{"compound": "ScGe2", "space_group": "Cmcm", "system": "(111) surface, slab: large", "method": "r²SCAN", "O adsorption energy (r2SCAN) [eV]": -1.01}
{"compound": "AuFe", "space_group": "P4/nmm", "expt.": "AuFe (P4/mmm): ordered moment = 2.5 μB (film, for Fe)", "method": "r²SCAN", "maximum local magnetic moment [μ_B]": 3.04, "magnetic polarization J [T]": 1.17, "absolute spin polarisation at the Fermi level [%]": 60, "energetic preference for ferromagnetism over the lowest-lying alternative ordering [meV per magnetic atom]": 14}
{"compound": "MgYCsSe3", "space_group": "Cmcm", "method": "HSE", "calculated energy band gap [eV]": 3.31}
{"compound": "NaAg3O4", "space_group": "P21/c", "method": "r²SCAN", "remark": "the crystal is unstable", "decomposition energy per O2 released [eV per molecule]": 0.26}